{"formula": "η2-AlCu", "case": "(001)-plane biaxial strain: +0.75%", "xc": "DFT (r2SCAN)", "average volume per atom [Å^3/atom]": 14, "experiment": "unstrained AlCu (C2/m): volume = 14.03 Å³/atom (diffraction)"}
{"formula": "MgLa3O", "sg": "Pm-3m", "case": "pressure: 2 GPa", "xc": "vdW-DF2", "average volume per atom [Å^3/atom]": 28}
{"formula": "C6Cl6", "sg": "P2_1/c", "xc": "r²SCAN+D3(BJ)", "average volume per atom [Å^3/atom]": 19}
{"formula": "CdGeBr4", "sg": "C2/m", "xc": "rev-vdW-DF2", "average volume per atom [Å^3/atom]": 29}
{"formula": "M-fergusonite LuNbO4", "case": "uniaxially strained by +1% along [010]", "xc": "MACE-MPA-0+D3(BJ) (machine-learned potential)", "average volume per atom [Å^3/atom]": 12}
{"formula": "Cs2Cd2PBi", "sg": "P4mm", "xc": "DFT (PBEsol)", "average volume per atom [Å^3/atom]": 33}
{"formula": "Co6NiSn2Si2", "sg": "P3m1", "xc": "SevenNet-l3i5 (machine-learned potential)", "average volume per atom [Å^3/atom]": 13}
{"formula": "W3Au", "sg": "Pm-3n", "case": "+1.6% uniaxial strain along [111]", "xc": "EAM (force field)", "average volume per atom [Å^3/atom]": 17}